First-principles data

[PBEsol] monoclinic AlGaIn2O6 (space group Cm, monoclinic), +1.6% biaxial strain in (001), no Poisson relaxation: average nearest-neighbor distance = 1.934 Å, minimum first-shell distance around Ga = 1.844 Å, longest Ga bond length in the first coordination shell = 1.918 Å
[r2SCAN+D3(BJ)] tetragonal AgBr4CuRb (space group P4/nmm, tetragonal) (remark: doubtful: it includes the strain energy of another functional's geometry): formation enthalpy = -0.85 eV per atom
[PET-MAD-S 1.6 (machine-learned potential)] rock-salt PbSe (space group Fm-3m): cell volume per atom = 29.6 Å^3/atom [lab value: volume 28.45 Å³/atom (120 K, diffraction)]
[LAK] rhombohedral AsLi2PZn2 (space group R3m, rhombohedral), under biaxial strain of +3.6% in the (0001) plane: calculated direct gap Eg,dir = 1.570 eV